Compound & Space group & System & Functional & Remark & Result & experiment \\
\hline
In3AlN2Sb2 & Cmm2 & at 1 GPa & r2SCAN & - & volume 21.9 Å^3/atom & - \\
ZrSi$_2$NbN$_4$ & Cmmm, No. 65 & - & PET-MAD-S 1.6 (machine-learned potential) & without LO-TO splitting & highest-frequency Γ mode without LO–TO splitting 629 cm-1 & - \\
Al$_3$NPAs & P3m1, No. 156 & +2% biaxial strain in the (0001) plane & r2SCAN & - & strain energy 8.582 meV/atom; mean biaxial stress (tension positive) 3.823 GPa & - \\
WTiV$_2$O$_8$ & P2/m, No. 10 & at 8 GPa & PET-OMat-S (machine-learned potential) & doubtful: it relaxed to a cell whose proportions differ from the given one's by over 8% & volume 10.6 Å^3/atom & - \\
Cs$_3$CoBr$_5$ & I4/mcm, No. 140 & +2% biaxial strain in the (001) plane & SevenNet-0 (machine-learned potential) & - & strain energy 1.399 meV/atom; mean biaxial stress (tension positive) 0.245 GPa & - \\
Ti$_3$IrSi$_4$ & Pm, No. 6 & - & PBEsol & - & density of states within about 0.2 eV of the Fermi energy 0.559 states/eV per atom & - \\
WMnCo$_2$P$_2$ & Pmn2$_1$, No. 31 & +3% biaxial strain in the (100) plane & PBEsol & - & computed band gap E$_g$ 0.00 eV & - \\
B2 NiAl & - & - & LDA & - & density of states within about 0.2 eV of the Fermi energy 0.397 states/eV per atom; mean carrier speed at the Fermi energy 7.529 10⁵ m/s; G$_{VRH}$ 82.97 GPa; Young's modulus E in the Hill approximation 217.3 GPa; C$_{11}$ 243.5 GPa; C$_{12}$ 163.6 GPa & shear modulus = 71.5 GPa (polycrystal, 295 K), Young's modulus = 206 GPa (B2), C11 = 199 GPa, C12 = 143 GPa (B2, single crystal, 298 K) \\
ordered Sn$_{0.5}$Si$_{0.5}$C & P6$_3$mc, No. 186 & -2.4% biaxial strain in the (0001) plane, other dimensions held & PBE+D3(BJ) & - & strain energy 20.69 meV/atom; mean biaxial stress (tension positive) -11.04 GPa & - \\
Fe$_3$Ni$_5$ & Pmm2, No. 25 & +1% biaxial strain in the (001) plane & MEAM (force field) & - & volume 11.5 Å^3/atom & - \\
Nb$_2$W$_2$Se$_7$Te & Cm, No. 8 & -3% biaxial strain in the (100) plane & LDA & doubtful & density of states within about 0.4 eV of the Fermi energy 0.511 states/eV per atom & - \\
In$_4$PAs$_2$Sb & Amm2, No. 38 & - & PBEsol+D3(BJ) & - & formation energy from the elements -0.08 eV atom⁻¹ & - \\